{"formula": "trigonal Pt₄IrAl₃", "sg": "P3m1", "xc": "MACE-MPA-0 (machine-learned potential)", "single-crystal elastic constant C44 [GPa]": 61.60}
{"formula": "Mg2Sn2GeO8", "sg": "C2/m", "xc": "MACE-MPA-0 (machine-learned potential)", "average volume per atom [Å³/atom]": 12.2}
{"formula": "beta-Pt₂Si", "case": "+1.2% uniaxial strain along [0001]", "experiment": "unstrained Pt2Si (I4/mmm): volume = 15.49 Å³/atom (diffraction)", "xc": "PET-OMat-S (machine-learned potential)", "average volume per atom [Å³/atom]": 14.9}
{"formula": "tetragonal HfZrO₄", "sg": "I4₁/a", "case": "+3% biaxial strain in the (001) plane", "xc": "GGA-PBEsol", "ΔE vs. the undeformed cell [meV/atom]": 33.70, "average in-plane normal stress (+ tensile, − compressive) [GPa]": 16.06}
{"formula": "rhombohedral MgCoTi₂O₆", "sg": "R3", "xc": "GGA-PBE", "volumetric mass density [g cm⁻³]": 4.365, "nearest-neighbor distance averaged over all atoms [Å]": 1.916, "cell length a [Å]": 5.089, "unit cell dimension c [Å]": 13.99, "average Co-site bond length (6 nearest neighbors) [Å]": 2.110}
{"formula": "tetragonal SnWO₅", "sg": "I4mm", "xc": "GGA-PBE", "remark": "doubtful", "directionally averaged hole effective mass (harmonic mean) [mₑ]": 1.565}
{"formula": "orthorhombic ZnGa₂S₂Se₂", "sg": "Cmm2", "xc": "LDA", "electron effective mass [mₑ]": 0.18}
{"formula": "Al5PAs4", "sg": "R3m", "case": "+0.5% biaxial strain in the (0001) plane", "xc": "vdW-DF-cx", "electron effective mass [mₑ]": 0.32}
{"formula": "cubic Cu", "sg": "Im-3m", "experiment": "Cu (cubic, Fm-3m): density = 8.96 g/cm³ (298 K)", "xc": "GGA-PBE", "volumetric mass density [g cm⁻³]": 8.765, "nearest-neighbor distance averaged over all atoms [Å]": 2.501, "cell length a [Å]": 2.888, "shortest Cu–X distance (X any atom) [Å]": 2.501}
{"formula": "Sr3FeTeO7", "sg": "I4mm", "xc": "CHGNet 0.3.0 (machine-learned potential)", "remark": "without LO-TO splitting", "ω_max(Γ) [cm^-1]": 535}
{"formula": "trigonal In₂AlAs₂Sb", "sg": "P3m1", "case": "at 4 GPa", "xc": "GGA-PBEsol", "lowest optical phonon frequency at Γ (imaginary shown as negative) [cm^-1]": 25.34}
{"formula": "wurtzite CuCl", "experiment": "CuCl (cubic (Td), F-43m): electron mass = 0.4 m_e (single crystal)", "xc": "GFN1-xTB (tight binding)", "electron effective mass [mₑ]": 0.40}
{"formula": "AlBN2", "sg": "P3m1", "xc": "WC", "theoretical energy band gap [eV]": 3.82}
{"formula": "Hf2ZrS6", "sg": "P-3m1", "case": "-2.25% biaxial strain in the (0001) plane", "xc": "PBE+D3(BJ)", "strain component in the direction normal to (0001) [%]": 0.789}
{"formula": "rhombohedral VNbCN", "sg": "R3m", "case": "on the lattice of TaNbCN", "xc": "GGA-PBEsol", "DOS within ~0.2 eV of E_F [states/eV per atom]": 0.482, "mean magnitude of the group velocity on the Fermi surface [10⁵ m/s]": 4.073, "orientationally averaged unscreened plasma frequency [eV]": 4.637, "ab-plane unscreened plasma frequency [eV]": 5.194, "bare c-axis plasma frequency ω_p,c [eV]": 3.247, "ρ × λ (directional average) [10⁻¹⁶ Ω m²]": 10.24}
{"formula": "InGaPAs", "sg": "I212121", "case": "-1% uniaxial strain along [010]", "xc": "GGA-PBE", "ΔE vs. the undeformed cell [meV/atom]": 0.472, "longitudinal stress in uniaxial tension (+) or compression (−) [GPa]": -0.603}
{"formula": "monoclinic HgZn₅S₄Se₂", "sg": "Cm", "case": "+1.5% biaxial strain in the (001) plane", "xc": "r²SCAN", "longest Hg bond length in the first coordination shell [Å]": 2.639, "strain component in the direction normal to (001) [%]": -0.951}
{"formula": "tetragonal Ba₃ZrTi₂O₉", "sg": "P4/mmm", "xc": "PBEsol0", "theoretical min. direct gap [eV]": 4.059}
{"formula": "orthorhombic K₂PbPBr", "sg": "Cmmm", "xc": "PW91", "remark": "doubtful: it includes the strain energy of another functional's geometry", "formation enthalpy [eV atom⁻¹]": -0.62}
{"formula": "orthorhombic MgZnSSe", "sg": "Pmm2", "xc": "r2SCANh", "theoretical energy band gap [eV]": 3.14}
{"formula": "rock-salt TiN", "case": "+2.25% biaxial strain in the (001) plane", "experiment": "unstrained TiN (Fm-3m): volume = 9.49 Å³/atom (diffraction)", "xc": "GGA-PBE", "average volume per atom [Å³/atom]": 9.9}
{"formula": "hexagonal ZrN", "sg": "P6₃/mmc", "xc": "r²SCAN", "lowest optical phonon frequency at Γ (imaginary shown as negative) [cm^-1]": 177.8}
{"formula": "rhodochrosite (MnCO₃)", "sg": "R-3c", "case": "+4.5% shear strain between [0001] and [11-20]", "experiment": "unstrained MnCO3 (calcite, R-3c): ordered moment = 5 μB (for Mn)", "xc": "GGA-PBE", "remark": "not the ground state", "maximum spin magnetic moment on a single atom [μ_B]": 4.203, "ΔE vs. the undeformed cell [meV/atom]": 2.379, "shear component of the stress tensor [GPa]": 1.604}
{"formula": "romarchite (SnO)", "case": "+3.6% biaxial strain in the (001) plane", "experiment": "unstrained SnO (P4/nmm): volume = 18.13 Å³/atom (296 K, diffraction)", "xc": "PBE+D3(BJ)", "average volume per atom [Å³/atom]": 18.2}